Compound & Symmetry & Case & lab value & Functional & Remark & Result \\
\hline
C$_{6}$H$_{8}$N$_{2}$O$_{2}$ & P2$_{1}$/c & - & - & DD-PBE0 & - & calculated band-gap energy 4.44 eV \\
CaZnSiGeN$_{4}$ & I$\bar{4}$ & - & - & r2SCAN50 & - & calculated direct gap E$_{g}$,dir 6.949 eV \\
C$_{6}$H$_{2}$Br$_{4}$ & P2$_{1}$/c & - & - & r2SCAN+D3(BJ) & - & volume 18.1 Å³/atom \\
hcp ruthenium & - & +1.6% (0001) biaxial strain & - & GFN1-xTB (tight binding) & - & strain-induced change in total energy 10.27 meV per atom; mean in-plane stress σ$_{∥}$ (positive = tensile) 6.735 GPa \\
Ag$_{3}$P$_{11}$ & Cm & -2% (100) biaxial strain & - & DFT-LDA & - & calculated band-gap energy 0.65 eV \\
Cu$_{2}$SnTe$_{3}$ & Imm2 & +1% (010) biaxial strain & - & HISS & doubtful & calculated direct gap E$_{g}$,dir 0.584 eV \\
thallium(I) selenide & P$\bar{3}$m1 & - & - & DFT (r2SCAN) & - & volume 33.2 Å³/atom \\
C$_{8}$H$_{2}$F$_{4}$O$_{4}$ & C2/m & external pressure of 4.5 GPa & - & r2SCAN+D3(BJ) & - & volume 9.7 Å³/atom \\
TaW$_{2}$Co & Fm$\bar{3}$m & - & - & DFT (PBEsol) & not the ground state & volume 14.9 Å³/atom \\
VSn2S4Se2 & C2/m & - & - & vdW-DF & - & electronic density of states near the Fermi level (within about 0.2 eV) 0.562 states/eV per atom; spin polarization near the Fermi level 66.02 %; maximum site-projected spin moment 1.266 Bohr magnetons \\
C$_{10}$H$_{5}$ClO$_{3}$ & P$\bar{1}$ & - & - & BEEF-vdW & - & calculated band-gap energy 2.32 eV \\
ordered VSe$_{0.25}$Te$_{1.75}$ & P3m1 & - & - & rev-vdW-DF2 & - & net magnetic moment μ 0.29 Bohr magnetons per atom \\
MnTaSe$_{3}$ & P2$_{1}$/m & - & - & PBEsol+DMFT & - & largest lasting magnetic moment of any d shell in the paramagnetic regime 3.797 Bohr magnetons; maximum short-time (τ = 0) d-shell moment 3.931 Bohr magnetons \\
SrRhF$_{6}$ & R$\bar{3}$m & - & - & DFT (r2SCAN) & - & electronic density of states near the Fermi level (within about 0.2 eV) 0.639 states/eV per atom; spin polarization near the Fermi level -99.99 %; maximum site-projected spin moment 0.675 Bohr magnetons \\
A15 Ti$_{3}$Sb & - & -2.4% (001) biaxial strain & unstrained Ti3Sb (Pm-3n): volume 17.76 Å³/atom (diffraction) & PET-OMat-S (machine-learned potential) & - & volume 17.3 Å³/atom \\
tetramanganese nitride & Pm$\bar{3}$m & - & saturation moment per atom 0.24 μB (net moment per unit cell of Mn4N) & DFT (PBEsol) & doubtful & net magnetic moment μ 0.30 Bohr magnetons per atom \\